Simulation summary

According to HSE06, a (001) slab of La-Y-Bi compound LaYBi in I4/mmm (8.9 Å slab) has a work function of 2.58 eV.
At the WC level, InSSe2Y4 in I4/mmm (remark: doubtful: it includes the strain energy of another functional's geometry) shows an energy of mixing from Y4InSe3 and Y4InS3 in the I4/mmm structure of 1.670 meV/atom.
At the r2SCAN+SOC level, CsIF in I4/mmm shows a mean electron effective mass of 1.11 electron masses.
According to HSE06, neutral V_Ga (site 1 of 3) in Ba-Zn-Ga-Sn compound Ba2Zn3Ga4Sn in P-4m2 (30-atom host supercell, chemical potentials taken from the elemental phases) (remark: doubtful: it includes the strain energy of another functional's geometry) has a formation energy of 0.99 eV.
At the r2SCAN level, Cl_O in η-carbide-type Cu3OTi3 (substituted fraction x = 1/4) (remark: doubtful: two programs disagree under PBEsol) shows a substitution energy of 5.10 eV.
At the r2SCAN level, the (100) surface of Hf8C2N3 in C2/m (10.5 Å film) shows a density of states within about 0.2 eV of the Fermi level of 0.538 states/eV per atom.
At the PBEsol level, a neutral O interstitial in LiScPb2O6 in R3 (40-atom cell, from the pure elements) shows a formation energy of 1.16 eV.
At the r2SCAN+SOC level, Ga3GeIrScSnY2 in Pm shows a density of states within about 0.4 eV of the Fermi level of 0.307 states/eV per atom.
At the PBEsol level, neutral Ti_Ni (site 1 of 4) in titanium molybdenum nickel silicide Ti3MoNi4Si4 in Pm (24-atom host supercell, chemical potentials taken from the elemental phases) shows a formation energy of 1.54 eV.
According to MACE-MPA-0 (machine-learned potential), TiSiC2 in P-4m2 has a shear modulus (Hill average) of 60.34 GPa, a Young's modulus (Hill average) of 161.7 GPa, an elastic constant C11 of 293.9 GPa, an elastic constant C12 of 62.42 GPa, an elastic constant C13 of 140.4 GPa and an elastic constant C33 of 245.3 GPa.
According to CAM-B3LYP, the calcium lanthanum tantalum oxide Ca2LaTaO6 in R-3 has a computed widest gap near the Fermi level of 8.504 eV and a computed gap between filled and empty levels of 8.504 eV.
According to r2SCAN, Co_Ir in Ir-Pd compound IrPd7 in Fm-3m (substituted fraction x = 1/4) (remark: doubtful) has a density of states within about 0.4 eV of the Fermi level of 1.317 states/eV per atom.
According to r2SCAN, phenacite-type Ge3N4 has a lattice constant a of 8.044 Å and a lattice constant c of 3.080 Å. In the lab, it shows a = 8.032 Å (powder diffraction).
At the GW (G₀W₀@r2SCAN) level, ilmenite-type O3TiZn shows a computed widest gap near the Fermi level of 5.177 eV and a computed gap between filled and empty levels of 5.177 eV. As measured, it has a band gap of 3.06 eV.
At the r2SCAN level, a (100) slab of Ba-Zr-Ir compound BaZrIr in P4/nmm (9.3 Å slab) shows a mean distance to the nearest neighbour of 2.774 Å, a distance between the film's outermost nuclei of 7.304 Å and a shortest distance between two atoms of 2.514 Å.
At the r2SCAN level, Co_Ni in AsGeNiZr in P4/nmm (substituted fraction x = 1/8) shows a density of states within about 0.4 eV of the Fermi level of 0.462 states/eV per atom, a spin polarisation near the Fermi level of -21.10 %, a net spin moment of the cell of 3.657 μB and a largest spin moment on one atom of 1.485 μB.
According to optB88-vdW, a two-dimensional structure of SiTe3Y in P-31m (2L) has a mean electron effective mass of 0.37 electron masses.
According to HSE06, a (110) slab of Sc-Zr-Ag compound Sc4ZrAg5 in P4/mmm (9.5 Å slab) has a work function of 3.66 eV.
According to rev-vdW-DF2, Ga4In2SSe2Te3 in Cm has a formation energy of -0.40 eV per atom.
At the HSE06 level, beta-TaNO in P21/c shows a lattice constant a of 4.966 Å, a lattice constant b of 5.027 Å, a lattice constant c of 5.170 Å and a β of the conventional cell of 99.72 °. In experiments on it, a = 4.967, b = 5.035, c = 5.183 Å (baddeleyite (monoclinic), 300 K, powder XRD, on the paper's own axes).
According to HSE06, a (100) slab of thallium manganese tin telluride Tl2MnSnTe4 in I-42m (4.2 Å slab) (remark: not the ground state) has an electron affinity of 4.29 eV.
At the B1WC level, Ga2In4P3Sb3 in P1 shows a computed widest gap near the Fermi level of 0.732 eV and a computed gap between filled and empty levels of 0.732 eV.
According to PBEsol+DMFT, a (001) slab of barium nickel oxide Ba2NiO4 in I4/mmm (12.9 Å slab) has a largest lasting moment of a d shell in the paramagnet of 0.188 μB, a largest instantaneous moment of a d shell of 1.239 μB and a mass enhancement of the quasiparticles of 1.219.
According to r2SCAN, a (110) slab of rubidium thallium sulfide RbTlS in C2/m (8.4 Å slab) has an electron affinity of 2.12 eV.
According to r2SCAN, a (10-10) slab of Sr-Au-Al compound Sr2Au3Al6 in P-62m (13.7 Å slab) has a mean distance to the nearest neighbour of 2.682 Å, a distance between the film's outermost nuclei of 11.48 Å and a shortest distance between two atoms of 2.460 Å.
According to r2SCAN, CsSnBiI4Br2 in Cc (remark: doubtful: it includes the strain energy of another functional's geometry) has an energy of mixing from CsSnBiBr6 and CsSnBiI6 in the P-31c structure of -1.352 meV/atom.
According to optB88-vdW, the barium calcium bismuth bromide BaCaBiBr in R-3m (remark: doubtful: it includes the strain energy of another functional's geometry) has a formation energy of -1.60 eV per atom.
According to HSE06, CaCl2O2Pb2 in C2/m has a mean electron effective mass of 0.48 electron masses.
According to PBEsol, a (010) slab of indium zirconium telluride In2ZrTe3 in C2/m (6.4 Å slab) has a surface energy of 0.64 J/m².
At the HSE12+SOC level, a (11-20) slab of La-Ag-Zn compound LaAg2Zn in R-3m (4.6 Å slab) shows a computed band gap of 0.00 eV.
According to HSE06, neutral V_La in BCo2LaP in I4mm (25-atom host supercell, chemical potentials taken from the elemental phases) (remark: doubtful: it includes the strain energy of another functional's geometry) has a formation energy of 3.76 eV.
At the PBEsol level, neutral Mg_Ga (14-fold site) in Mg-Ru-Fe-Ga compound MgRu4FeGa2 in P4/mmm (32-atom host supercell, chemical potentials taken from the elemental phases) (remark: not the ground state) shows a formation energy of 1.39 eV.